{"formula": "SnTeO5", "sg": "C2/c", "xc": "r2SCAN", "volume per atom [Å³ per atom]": 15.6}
{"formula": "Al3Ir6Nb2Si", "sg": "I4mm, tetragonal", "xc": "r2SCAN", "volume per atom [Å³ per atom]": 14.1}
{"formula": "Co3Zr2Hf", "sg": "P-3m1, trigonal", "xc": "r2SCAN", "remark": "doubtful", "volume per atom [Å³ per atom]": 16.3}
{"formula": "CuCo4Sc5", "sg": "P4/mmm, tetragonal", "xc": "r2SCAN", "volume per atom [Å³ per atom]": 15.3}
{"formula": "ZrYAs", "sg": "I4/mmm, tetragonal", "xc": "r2SCAN", "volume per atom [Å³ per atom]": 22.1}
{"formula": "Ti2V10CrMo3", "sg": "Pmmm", "xc": "HSE06", "volume per atom [Å³ per atom]": 13.7}
{"formula": "Lu2Sr3O5Te", "sg": "P4/mmm, tetragonal", "xc": "PBEsol", "volume per atom [Å³ per atom]": 18.5}
{"formula": "Ir3Rh3Ti2", "sg": "Pmmm", "xc": "HSE06", "volume per atom [Å³ per atom]": 13.9}
{"formula": "NiCu3", "sg": "I4/mmm", "xc": "r2SCAN", "volume per atom [Å³ per atom]": 11.1}
{"formula": "Na2CsH3", "sg": "Immm, orthorhombic", "xc": "PBEsol", "volume per atom [Å³ per atom]": 19.1}
{"formula": "Zn4TeS3", "sg": "P-43m, cubic", "xc": "optB88-vdW", "volume per atom [Å³ per atom]": 22.5}
{"formula": "SrMgGa4", "sg": "P-6m2", "xc": "r²SCAN+D3(BJ)", "volume per atom [Å³ per atom]": 20.7}
{"formula": "MnTe2", "sg": "P-3m1", "xc": "rVV10", "volume per atom [Å³ per atom]": 26.9, "measured": "MnTe2 (Pa-3): volume = 27.89 Å³/atom (diffraction)"}
{"formula": "In2AuAg3Ba3", "sg": "Cm, monoclinic", "xc": "PBEsol", "volume per atom [Å³ per atom]": 28.6}
{"formula": "Mo2Ta4ZrHfC6", "sg": "Pm, monoclinic", "xc": "r2SCAN", "volume per atom [Å³ per atom]": 12.4}
{"formula": "Ir4InY3O14", "sg": "R-3m, rhombohedral", "xc": "SevenNet-l3i5 (machine-learned potential)", "volume per atom [Å³ per atom]": 12.2}
{"formula": "Ag2SrTe2", "sg": "C2/c, monoclinic", "xc": "r²SCAN+D3(BJ)-ATM", "volume per atom [Å³ per atom]": 30.5}
{"formula": "CaBiO2Cl", "sg": "P21/m", "xc": "HSE06", "volume per atom [Å³ per atom]": 20.0}
{"formula": "Mg5STe2Se2", "sg": "Cm, monoclinic", "xc": "PBEsol", "volume per atom [Å³ per atom]": 28.0}
{"formula": "HgZn3S3Se", "sg": "R3m", "xc": "Stillinger-Weber (force field)", "volume per atom [Å³ per atom]": 21.8}
{"formula": "Zr3O", "sg": "P-31c, trigonal", "xc": "MACE-MPA-0 (machine-learned potential)", "volume per atom [Å³ per atom]": 18.2, "measured": "Zr3O (R-3c): volume = 17.83 Å³/atom (diffraction)"}
{"formula": "W5Ta3", "sg": "Im-3m, cubic", "xc": "HSE06", "volume per atom [Å³ per atom]": 16.5}
{"formula": "MgCdZn2Te4", "sg": "Fmm2", "xc": "r2SCAN", "volume per atom [Å³ per atom]": 31.4}
{"formula": "WNbTaHfC4", "sg": "Cm, monoclinic", "xc": "vdW-DF-cx", "volume per atom [Å³ per atom]": 11.1}